Al5Ag [P3m1]; DFT-HSE06; average DOS within approximately ±0.4 eV of the Fermi level: 0.317 states/eV per atom
FeLaSi2 (11-20) [R-3m], 7.8 Å slab; v2-sregTM; average DOS within approximately ±0.2 eV of the Fermi level: 0.668 states/eV per atom; spin polarisation in the vicinity of the Fermi level: -19.03 %; maximum atom-resolved spin moment: 2.048 μ_B
Ga2LaGe2 (11-20) [P-3m1], 6.6 Å slab; DFT-PBEsol; electron work function: 3.7 eV
RuFrF6 (11-20) [R-3m], 12.2 Å slab; DFT-HSE06; surface formation energy: 0.1 J m⁻²
Ta2MoSi2C5 [P3m1], Nb substituting for Ta (site 1 of 2), 12.5% Nb; DFT (LDA); average DOS within approximately ±0.4 eV of the Fermi level: 0.435 states/eV per atom
MnTiSb (11-20) [P63/mmc], 6.7 Å slab; DFT (LDA) (remark: doubtful); electron work function: 4.3 eV
Ge3Si2 (001) [I41/amd], H-passivated thin film, t = 20.9 Å; DFT-HSE06; calculated energy band gap: 1.3 eV [lab value: Si0.4Ge0.6 (alloy, amorphous): optical gap = 1.41 eV (film, hydrogenated alloy)]
2H-LiTaS2 [P63/mmc], Na substituting for Li, 1 in 8; HSE06@PBE; calculated widest gap in the density of states around EF: 1.060 eV; calculated occupied-unoccupied gap: 1.060 eV
SrMg2PtGa, (100) film, about 9 Å thick, with In for the outermost Ga; HISS; calculated energy band gap: 0.0 eV
Cs2SnCl4Br2 [I4/mmm], neutral Cl interstitial, 36-atom cell, from the pure elements; DFT-PBEsol; defect formation enthalpy ΔHf: 1.2 eV
FeAgO2, (001)-cut slab, approximately 10 Å thick, indexed in the ordered unit cell, with Cu on the outermost Ag sites; HISS; maximum atom-resolved spin moment: 4.049 μ_B
BiBaLiI6 [P312]; SevenNet-l3i5 (machine-learned potential); elastic tensor component C44: 6.31 GPa; maximum phonon frequency at Γ (simulation cell): 161.0 1/cm; Voigt-Reuss-Hill Poisson ratio ν_VRH: 0.331; speed of sound (longitudinal, polycrystalline): 2.071 km/s; transverse sound velocity vt of the polycrystalline aggregate: 1.040 km/s; ΘD (elastic): 97.35 K
Y4SiSeS2 [P2/m]; BEEF-vdW; average DOS within approximately ±0.4 eV of the Fermi level: 0.338 states/eV per atom
TlHg (110) [Pm-3m], 8.0 Å slab; r2SCAN+SOC; surface formation energy: 0.3 J m⁻²
scheelite VLuO4, tantalum on the vanadium site (Ta(V)), 1 of 4 replaced; r2SCAN+D3(BJ); calculated widest gap in the density of states around EF: 3.023 eV; calculated occupied-unoccupied gap: 3.023 eV [lab value: undoped VLuO4 (I41/amd): band gap = 3.87 eV (luminescence excitation spectra)]
YRhZn [P-62m], (10-10) surface, 18.3 Å film; DFT-r2SCAN; electron work function: 3.0 eV
PbCs2SbH [P21/m], tin on the antimony site (Sn(Sb)), 1 of 8 replaced; DFT-HSE06; total magnetic moment per cell: 1 μ_B; maximum atom-resolved spin moment: 0.364 μ_B
Co6NbTi5 (010) [Immm], 9.7 Å slab; DFT-r2SCAN; average DOS within approximately ±0.2 eV of the Fermi level: 0.818 states/eV per atom
Bi2Ba2O5 [Pnma]; MACE-MPA-0 (machine-learned potential); volume per atom: 23 Å³ per atom
NiIr2O6 (001) [P42/mnm], 4.6 Å slab; DFT-r2SCAN (remark: doubtful); electron work function: 5.3 eV
SrZnGa [P63/mmc], (11-20) surface, 4.5 Å film; DFT-PBEsol (remark: doubtful); average DOS within approximately ±0.2 eV of the Fermi level: 0.864 states/eV per atom
ZnMgSr2 (11-20) [R3m], 4.7 Å slab; DFT-PBEsol; average DOS within approximately ±0.2 eV of the Fermi level: 1.106 states/eV per atom
BiIn2Se4 [Imma]; r2SCAN+rVV10+SOC; average DOS within approximately ±0.4 eV of the Fermi level: 0.310 states/eV per atom
PtNiCu3 [C2]; DFT-r2SCAN; average DOS within approximately ±0.4 eV of the Fermi level: 0.873 states/eV per atom